{"formula": "yttrium zirconium nitride YZr₂N₃", "sg": "P3̄m1", "xc": "HSE", "average volume per atom [Å3/atom]": 12.6}
{"formula": "hafnium zirconium indium carbide Hf₂ZrInC", "sg": "P4/mmm", "case": "fixed Hf₂TiInC cell", "xc": "PET-OMat-S (machine-learned potential)", "remark": "without LO-TO splitting", "highest Γ-point phonon frequency [cm⁻¹]": 773}
{"formula": "Rb2KAu3Bi2", "sg": "R-3m", "case": "at 3 GPa", "xc": "GGA-PBEsol", "volume change [%]": -10.72}
{"formula": "potassium calcium bismuth arsenide K₂Ca₂BiAs", "sg": "P4mm", "xc": "GGA-PBEsol", "remark": "doubtful", "average electronic part of the relative permittivity": 6.604, "long-wavelength index of refraction (isotropic average)": 2.570}
{"formula": "wurtzite BeTe", "sg": "P63mc", "case": "+0.75% biaxial strain in the (11-20) plane", "xc": "r²SCAN", "remark": "without LO-TO splitting", "highest Γ-point phonon frequency [cm⁻¹]": 493, "experimental value": "BeTe (F-43m): highest zone-centre phonon 461 cm⁻¹ (film, Raman scattering)"}
{"formula": "BeZn2Te3", "sg": "Imm2", "xc": "r²SCAN", "minimum optical phonon frequency ω_min at the Γ point (imaginary modes negative) [cm⁻¹]": 59.31, "average electronic part of the relative permittivity": 7.523, "long-wavelength index of refraction (isotropic average)": 2.743}
{"formula": "ordered Ta₀.₅Nb₂.₅Co", "sg": "I4/mmm", "xc": "PET-OMat-S (machine-learned potential)", "Hill shear modulus [GPa]": 40.34, "Young's modulus (Voigt–Reuss–Hill average) [GPa]": 112.6, "elastic modulus C11 [GPa]": 247.5, "elastic modulus C12 [GPa]": 145.6, "elastic modulus C13 [GPa]": 147.1, "elastic modulus C33 [GPa]": 244.1}
{"formula": "AgLu₂AsSe₂", "sg": "I4̄m2", "xc": "optB88-vdW", "remark": "without LO-TO splitting", "highest Γ-point phonon frequency [cm⁻¹]": 202}